Simulation summary

Crystal, Symmetry, Case, Method, Remark, Result, observed
SnPAsO6, P312, -, HSE06 hybrid DFT, -, theoretical band gap 3.9 eV, -
rhombohedral MgZr2C, "R3m, #160", -, r²SCAN-L, doubtful: it includes the strain energy of another functional's geometry, formation energy -0.5 eV/atom, -
monoclinic Cu3Sn4, "C2/m, #12", sheared by +1.12% between the [100] and [010] axes, DFT (PBEsol), -, density of states within about 0.2 eV of the Fermi level 0.349 states/eV per atom; energy relative to the unstrained cell 0.282 meV/atom; shear stress 0.399 GPa, -
orthorhombic Sb2O2S, "Pnnm, #58", -, BLYP, -, hole mass (harmonic mean over directions) 0.734 m_e, -
delafossite AgAlO2, R-3m, +0.8% biaxial strain in the (10-10) plane, DFT (PBEsol), -, "energy relative to the unstrained cell 1.834 meV/atom; mean in-plane stress, positive in tension 3.296 GPa", -
TaPt2, Cmcm, +0.75% uniaxial strain along [100], r2SCAN meta-GGA, -, volume 16 Å³/atom, unstrained TaPt2 (Cmcm): volume = 15.90 Å³/atom (diffraction)
orthorhombic Cs2AgAs, "Cmcm, #63", -, DFT (PBEsol), -, volume 35 Å³/atom, -
MgTiIrPt, I-4m2, -, MACE-MPA-0 (machine-learned potential), -, formation energy -0.8 eV/atom, -